Relaxed structures from a DFT study of interstitial Al in Dy2O3 (Ia-3)

They can include metastable forms and reference structures, such as a clean host or a free molecule. Learned potentials proposed many of the starting structures, and made any amorphous part.

A periodic cell (AlDy32O48, charge +1), relaxed in r2SCAN with forces of up to 0.24 eV/Å left:
81
Lattice="0 0 -10.5989 0 10.5989 0 10.5989 0 0" pbc="T T T"
Dy 7.978 2.295 -10.594
Dy 2.619 2.957 -10.586
Dy 5.272 5.29 -10.591
Dy 7.927 7.587 -10.587
O 3.929 1.41 -9.601
O 6.819 3.919 -9.571
O 9.134 9.2 -9.571
O 1.463 6.794 -9.494
O 1.512 9.941 -9.311
O 1.019 3.894 -9.23
O 6.313 6.787 -9.214
O 4.311 9.11 -9.239
O 6.785 1.043 -9.101
O 9.949 1.282 -9.128
O 3.91 4.253 -9.091
O 9.19 6.307 -9.1
Dy 5.35 2.678 -8.316
Al 0.464 0.142 -8.107
Dy 10.47 7.888 -8.136
Dy 3.272 0.035 -7.975
Dy 2.303 5.355 -7.954
Dy 7.555 5.325 -7.934
Dy 8.238 10.455 -7.857
Dy 10.555 2.903 -7.596
Dy 5.272 7.913 -7.582
O 1.48 1.255 -7.139
O 3.889 6.342 -6.772
O 6.578 9.529 -6.753
O 4.304 1.524 -6.672
O 6.333 3.8 -6.668
O 9.164 4.344 -6.74
O 1.028 6.783 -6.624
O 9.214 8.745 -6.539
O 9.102 1.366 -6.371
O 1.457 3.973 -6.331
O 6.693 6.624 -6.318
O 3.804 9.226 -6.32
Dy 5.286 0.007 -5.261
Dy 2.634 2.329 -5.338
Dy 7.92 2.988 -5.287
Dy 5.239 5.257 -5.29
Dy 2.631 7.618 -5.288
Dy 10.47 10.47 -5.292
Dy 10.565 5.326 -5.241
Dy 7.772 8.146 -5.154
O 1.435 9.21 -4.278
O 6.772 1.383 -4.245
O 3.745 3.906 -4.242
O 9.047 6.611 -4.17
O 1.006 1.456 -4.052
O 9.521 3.79 -3.92
O 4.245 6.785 -3.907
O 6.242 9.158 -3.851
O 3.895 1.075 -3.822
O 6.631 4.242 -3.789
O 1.36 6.332 -3.781
O 9.177 9.514 -3.749
Dy 5.266 2.657 -2.974
Dy 10.57 7.895 -3
Dy 7.568 0.013 -2.666
Dy 2.321 10.588 -2.725
Dy 2.977 5.3 -2.63
Dy 8.249 5.251 -2.599
Dy 0.02 2.667 -2.357
Dy 5.269 7.941 -2.277
O 9.197 1.098 -1.54
O 1.369 4.25 -1.488
O 6.644 6.333 -1.478
O 3.937 9.586 -1.496
O 4.22 3.791 -1.351
O 9.521 6.804 -1.36
O 1.085 9.025 -1.435
O 6.384 1.55 -1.349
O 1.482 1.348 -1.151
O 9.142 3.913 -1.009
O 3.775 6.678 -1.011
O 6.82 9.229 -1.044
Dy 10.527 10.487 -0.302
Dy 5.355 0.009 -0.032
Dy 0.015 5.362 -0.021
Dy 2.67 8.325 -0.006
